PBEsol run on anatase (O2Ti), (001) plane strained biaxially by +2% finished: unit cell dimension a = 3.849 angstrom, unit cell dimension c = 9.298 angstrom, density = 3.851 g/cm³, mean nearest-neighbour distance = 1.958 angstrom, d_min(Ti–first shell) = 1.958 angstrom, maximum distance from Ti to its first-shell neighbors = 1.963 angstrom [observed: unstrained O2Ti (anatase, I41/amd): a = 3.782, c = 9.502 Å (single crystal, diffraction), density 3.8 g/cm³ (powder, 298 K)]
HSE06 run on beta-O7V2Zn2 (C2/m), (001) plane strained biaxially by -1.5% finished: unit cell dimension a = 6.831 angstrom, cell length b = 8.284 angstrom, unit cell dimension c = 5.032 angstrom, density = 4.206 g/cm³, mean nearest-neighbour distance = 1.748 angstrom, d_min(Zn–first shell) = 1.994 angstrom
r2SCAN run on InGa2AlP2N2 (P2), +2% uniaxial strain along [010] finished: unit cell dimension a = 5.059 angstrom, cell length b = 5.144 angstrom, unit cell dimension c = 5.070 angstrom, density = 4.673 g/cm³, mean nearest-neighbour distance = 2.107 angstrom, d_min(P–first shell) = 2.299 angstrom
r2SCAN run on Bi2FeO6Ru (P4/mmm), at 5 gigapascals finished: unit cell dimension a = 5.534 angstrom, unit cell dimension c = 3.873 angstrom, density = 9.391 g/cm³, mean nearest-neighbour distance = 2.107 angstrom, d_min(Bi–first shell) = 2.753 angstrom, maximum distance from Bi to its first-shell neighbors = 2.767 angstrom
r2SCAN+rVV10 run on Cl2O2Sn2Zn (C2/m) finished: unit cell dimension a = 11.73 angstrom, cell length b = 3.563 angstrom, unit cell dimension c = 7.815 angstrom, density = 4.987 g/cm³, mean nearest-neighbour distance = 2.206 angstrom, ∠(a, c) of the conventional cell = 124.2 deg
PBEsol run on CoGeLa (P4/nmm), NM calculation finished: unit cell dimension a = 4.100 angstrom, unit cell dimension c = 7.056 angstrom, density = 7.574 g/cm³, mean nearest-neighbour distance = 2.597 angstrom [observed: CoGeLa (P4/nmm): a = 4.194, c = 7.028 Å (diffraction)]
r2SCAN run on MoSi2 (Pnma) finished: unit cell dimension a = 6.052 angstrom, cell length b = 3.335 angstrom, unit cell dimension c = 8.380 angstrom, density = 5.973 g/cm³, mean nearest-neighbour distance = 2.497 angstrom [observed: MoSi2 (I4/mmm): density 6.27 g/cm³]
r2SCAN run on BrMnS2Sb (C2/m), (001) plane strained biaxially by -1% finished: unit cell dimension a = 12.59 angstrom, cell length b = 3.808 angstrom, unit cell dimension c = 9.707 angstrom, density = 4.578 g/cm³, mean nearest-neighbour distance = 2.549 angstrom, d_min(Sb–first shell) = 2.488 angstrom [observed: BrMnS2Sb (C2/m): a = 12.669, b = 3.851, c = 9.585 Å (diffraction, on the paper's own axes)]
r2SCAN run on rutile-type O2Ta, (110) plane strained biaxially by -3.6% finished: unit cell dimension a = 4.917 angstrom, unit cell dimension c = 2.750 angstrom, density = 10.65 g/cm³, mean nearest-neighbour distance = 1.966 angstrom, d_min(O–first shell) = 1.924 angstrom, maximum distance from O to its first-shell neighbors = 2.074 angstrom [observed: unstrained O2Ta (P42/mnm): density 9950 kg/m³; unstrained O2Ta (tetragonal, P42/mnm): a = 4.709, c = 3.065 Å]
r2SCAN run on Co2NiZr2 (Immm), (001) plane strained biaxially by +0.8% finished: unit cell dimension a = 3.986 angstrom, cell length b = 5.073 angstrom, unit cell dimension c = 7.415 angstrom, density = 7.952 g/cm³, mean nearest-neighbour distance = 2.422 angstrom, d_min(Co–first shell) = 2.268 angstrom
r2SCAN run on HfNSc (P-6m2) finished: unit cell dimension a = 3.162 angstrom, unit cell dimension c = 10.69 angstrom, density = 8.519 g/cm³, mean nearest-neighbour distance = 2.369 angstrom, d_min(N–first shell) = 2.192 angstrom, maximum distance from N to its first-shell neighbors = 2.281 angstrom
r2SCAN run on Cu4P3S4 (P-1), (001) plane strained biaxially by -1.6% finished: unit cell dimension a = 6.235 angstrom, cell length b = 6.747 angstrom, unit cell dimension c = 10.32 angstrom, density = 4.007 g/cm³, mean nearest-neighbour distance = 2.142 angstrom, d_min(Cu–first shell) = 2.185 angstrom
r2SCAN+D3(BJ) run on Hf3Ti2S5Se5 (Cm), -1% biaxial strain in the (010) plane finished: unit cell dimension a = 13.55 angstrom, cell length b = 3.622 angstrom, unit cell dimension c = 13.66 angstrom, density = 5.879 g/cm³, mean nearest-neighbour distance = 2.501 angstrom, d_min(Se–first shell) = 2.491 angstrom
r2SCAN run on Cu2O2Sr (I41/amd), (001) plane strained biaxially by +1% finished: unit cell dimension a = 5.511 angstrom, unit cell dimension c = 9.777 angstrom, density = 5.519 g/cm³, mean nearest-neighbour distance = 1.961 angstrom, d_min(Sr–first shell) = 2.447 angstrom, maximum distance from Sr to its first-shell neighbors = 2.755 angstrom [observed: unstrained Cu2O2Sr (I41/amd): a = 5.48 Å (single crystal, X-ray diffraction), density 5.51 g/cm³ (single crystal, direct density measurement)]
r2SCAN run on CaO8P2Ti (C2/m), (100) plane strained biaxially by +2.4% finished: unit cell dimension a = 7.871 angstrom, cell length b = 5.355 angstrom, unit cell dimension c = 7.174 angstrom, density = 3.052 g/cm³, mean nearest-neighbour distance = 1.629 angstrom, d_min(P–first shell) = 1.501 angstrom
r2SCAN run on Au4AgGa (Cmmm) finished: unit cell dimension a = 4.804 angstrom, unit cell dimension c = 4.756 angstrom, density = 15.48 g/cm³, mean nearest-neighbour distance = 2.791 angstrom
PBEsol run on Ni7W (Fm-3m), [111] axis strained uniaxially by +1.6% finished: unit cell dimension a = 7.078 angstrom, density = 11.14 g/cm³, mean nearest-neighbour distance = 2.486 angstrom, d_min(W–first shell) = 2.486 angstrom, maximum distance from W to its first-shell neighbors = 2.519 angstrom, mean ε_trans = -0.375 %
r2SCAN run on W (Pm-3n), [111] axis strained uniaxially by -1% finished: unit cell dimension a = 5.055 angstrom, density = 18.91 g/cm³, mean nearest-neighbour distance = 2.599 angstrom, d_min(W–first shell) = 2.528 angstrom, maximum distance from W to its first-shell neighbors = 3.106 angstrom, mean ε_trans = 0.351 % [observed: unstrained W (β (A15), Pm-3n): density 19 g/cm³; unstrained W (β, cubic, Pm-3n): a = 5.04 Å]
HSE06 run on ordered Hf0.75Ti0.25S2, ultrathin sheet finished: unit cell dimension a = 3.597 angstrom, cell length b = 12.44 angstrom, mean nearest-neighbour distance = 2.493 angstrom, height difference Δz between the highest and lowest atoms = 2.936 angstrom, d_min(S–first shell) = 2.424 angstrom, maximum distance from S to its first-shell neighbors = 2.558 angstrom
r2SCAN run on Zr2SiC (P63/mmc) finished: unit cell dimension a = 3.325 angstrom, unit cell dimension c = 13.56 angstrom, density = 5.695 g/cm³, mean nearest-neighbour distance = 2.446 angstrom
r2SCAN run on hcp Cd (remark: doubtful: the k-mesh, or the interpolation on it, may be too coarse) finished: unit cell dimension a = 2.982 angstrom, unit cell dimension c = 5.693 angstrom, density = 8.515 g/cm³, mean nearest-neighbour distance = 2.982 angstrom, d_min(Cd–first shell) = 2.982 angstrom, maximum distance from Cd to its first-shell neighbors = 3.327 angstrom [observed: a = 2.98, c = 5.62 Å (hexagonal), density 8650 kg/m³ (hcp, 293 K)]
HSE06+D3 run on F2O6P2Te (P-3) finished: unit cell dimension a = 5.212 angstrom, unit cell dimension c = 6.812 angstrom, density = 3.352 g/cm³, mean nearest-neighbour distance = 1.574 angstrom, d_min(O–first shell) = 1.512 angstrom, maximum distance from O to its first-shell neighbors = 1.512 angstrom
PBEsol run on Ge2MnNiY (I-4m2) finished: unit cell dimension a = 3.986 angstrom, unit cell dimension c = 10.19 angstrom, density = 7.138 g/cm³, mean nearest-neighbour distance = 2.520 angstrom
HSE06 run on Pb2SSn4Te5 (P3m1), [11-20] axis strained uniaxially by -1.5% finished: unit cell dimension a = 4.524 angstrom, unit cell dimension c = 21.95 angstrom, density = 6.792 g/cm³, mean nearest-neighbour distance = 3.006 angstrom, d_min(S–first shell) = 2.791 angstrom, maximum distance from S to its first-shell neighbors = 3.323 angstrom
r2SCAN run on Ga6Al2P5Sb3 (R3m), +0.8% biaxial strain in the (11-20) plane finished: unit cell dimension a = 4.062 angstrom, unit cell dimension c = 80.23 angstrom, density = 4.340 g/cm³, mean nearest-neighbour distance = 2.424 angstrom, d_min(P–first shell) = 2.361 angstrom, maximum distance from P to its first-shell neighbors = 2.462 angstrom
r2SCAN run on MoN (P63/mmc), -0.5% biaxial strain in the (11-20) plane finished: unit cell dimension a = 2.838 angstrom, unit cell dimension c = 11.33 angstrom, density = 9.201 g/cm³, mean nearest-neighbour distance = 2.148 angstrom, d_min(Mo–first shell) = 2.130 angstrom, maximum distance from Mo to its first-shell neighbors = 2.205 angstrom [observed: unstrained MoN (phase not stated): density 9180 kg/m³, or 9.18 g/cm³]
r2SCAN run on PbW3 (Pm-3n), (111) plane strained biaxially by +1.5% finished: unit cell dimension a = 5.197 angstrom, density = 17.96 g/cm³, mean nearest-neighbour distance = 2.673 angstrom, d_min(Pb–first shell) = 2.894 angstrom, maximum distance from Pb to its first-shell neighbors = 2.916 angstrom, (111) out-of-plane strain = -1.784 %
r2SCAN run on AgLa4S7 (C2/m) finished: unit cell dimension a = 15.37 angstrom, cell length b = 4.892 angstrom, unit cell dimension c = 10.71 angstrom, density = 4.866 g/cm³, mean nearest-neighbour distance = 2.685 angstrom, ∠(a, c) of the conventional cell = 131.2 deg
r2SCAN run on WV4 (I4/m), -1% biaxial strain in the (001) plane finished: unit cell dimension a = 6.684 angstrom, unit cell dimension c = 3.062 angstrom, density = 9.409 g/cm³, mean nearest-neighbour distance = 2.593 angstrom, d_min(V–first shell) = 2.586 angstrom, maximum distance from V to its first-shell neighbors = 3.062 angstrom
r2SCAN run on HgSe3Te3Zn5 (P3m1), at 0.5 gigapascals finished: unit cell dimension a = 4.203 angstrom, unit cell dimension c = 20.77 angstrom, density = 5.995 g/cm³, mean nearest-neighbour distance = 2.525 angstrom, d_min(Hg–first shell) = 2.652 angstrom, maximum distance from Hg to its first-shell neighbors = 2.788 angstrom
r2SCAN+rVV10 run on MgO6Pb5 (P4mm), at 3 gigapascals finished: unit cell dimension a = 3.965 angstrom, unit cell dimension c = 13.15 angstrom, density = 9.285 g/cm³, mean nearest-neighbour distance = 2.231 angstrom, average Pb-site bond length (4 nearest neighbors) = 2.310 angstrom
r2SCAN run on AsBGaSb (Pmm2) finished: unit cell dimension a = 3.811 angstrom, cell length b = 3.854 angstrom, unit cell dimension c = 5.599 angstrom, density = 5.598 g/cm³, mean nearest-neighbour distance = 2.294 angstrom